1. K8Ag8Mg8HfSn7O32 in P1, (100) surface: r2SCAN+rVV10 (remark: may be polar) surface energy σ 0.9 J/m2
2. Ni2GaO4 in Fd-3m: DFT (r2SCAN) average volume per atom 10 Å³ per atom
3. triclinic nickel metavanadate: DFT (r2SCAN) modulus of rigidity 64 GPa, Young's modulus 162 GPa
4. Th2Ir2O7 in Fd-3m: DFT (r2SCAN) total magnetic moment per atom 0.0 Bohr magnetons per atom
5. (20-21) Ba3AuI5 surface in P-6m2: r2SCAN+rVV10 surface energy σ 0.4 J/m2
6. Lu3TaO7 in P21/c: DFT (r2SCAN) modulus of rigidity 88 GPa, Young's modulus 225 GPa
7. (010) In3AsSe6 surface in P-1: r2SCAN+rVV10 E_vac − E_CBM (semilocal DFT) 4.58 eV, ionization potential (semilocal DFT) 5.30 eV
8. Mg2TiSn2Se8 in P212121: DFT (r2SCAN) heat of formation -0.9 eV/atom
9. Ni3Pd in P4/mmm: DFT (r2SCAN) density ρ 10.00 g/cm3, E_compound − E_competing phases 52 meV atom⁻¹, E_coh 4.47 eV/atom, DOS at the Fermi level 1.27 per eV per atom
10. (100) AcTe3 surface in P21/m: r2SCAN+rVV10 surface energy σ 0.4 J/m2
11. β-gallium selenide: r2SCAN+D4 incompressibility 31 GPa [lab value: GaSe (P-6m2): bulk modulus 35.5 GPa (synchrotron X-ray diffraction in a diamond anvil cell)]
12. hexagonal Bi2Ge2Te5 in P-3m1: rev-vdW-DF2 total magnetic moment per atom 0.0 Bohr magnetons per atom
13. Pd2CuAg in P63/mmc: DFT (r2SCAN) total magnetic moment per atom 0.0 Bohr magnetons per atom
14. BiCuOTe in P4/nmm: hybrid DFT (HSE06) average volume per atom 19 Å³ per atom
15. Ga3AsO6 in R3m: hybrid DFT (HSE06) theoretical smallest direct gap 5.11 eV, theoretical band-gap energy (incl. SOC) 4.71 eV
16. (100) Fe4Sb5Te3 surface in P1: DFT (r2SCAN) surface energy σ 0.5 J/m2
17. samarium tantalum oxynitride (SmTaON2) in Pmn21, (010) slab: the study of adsorption in HSE06+D4 (starting from r2SCAN's structures) ΔE_ads(CO) at the HSE06-D4 level -1.35 eV
18. LiAlTi2O6 in R3: DFT (r2SCAN) average volume per atom 10 Å³ per atom
19. Mg2FeRu(P2O7)2 in P-1: r2SCAN+D4 incompressibility 127 GPa
20. RbBa4TaNb12O22 in I4mm: DFT (r2SCAN) heat of formation -2.7 eV/atom
21. Ca2HfO4 in P4122, (110) surface: DFT (r2SCAN) ionization energy 5.1 eV
22. RbCu2PaS4 in C2/m: hybrid DFT (HSE06) heat of formation -1.3 eV/atom
23. Y17Zr2N21 in P4/mmm: DFT (r2SCAN) average volume per atom 15 Å³ per atom
24. (20-25) Ni2Ga2Ge surface in P63/mmc, non-spin-polarized: DFT (r2SCAN) surface energy σ 1.1 J/m2
25. (001) Ag2BiIF4 surface in P4/mmm: DFT (r2SCAN) surface energy σ 0.3 J/m2
26. (2-1-13) Sr3Sc2Te2O12 surface in R-3: DFT (r2SCAN) (remark: may be polar) surface energy σ 1.5 J/m2
27. GaAsS4 in I-4: DD-r2SCANH with spin-orbit coupling theoretical band-gap energy 3.1 eV
28. LiSiB6 in Imma: DFT (r2SCAN) modulus of rigidity 148 GPa, Young's modulus 340 GPa
29. (010) Rb3SbTe4 surface in Pnma: r2SCAN+rVV10 surface energy σ 0.2 J/m2
30. Li6CuAl2 in R-3m, (11-20) surface: the study of adsorption in HSE06 (starting from r2SCAN's structures) energy of oxygen adsorption with the Heyd–Scuseria–Ernzerhof (HSE06) functional -1.88 eV
31. Na2ZrAl5Si2 in I4/mmm: r2SCAN+rVV10 total magnetic moment per atom 0.0 Bohr magnetons per atom
32. Co2Ir3 in R-3m: DFT (r2SCAN) total magnetic moment per atom 0.0 Bohr magnetons per atom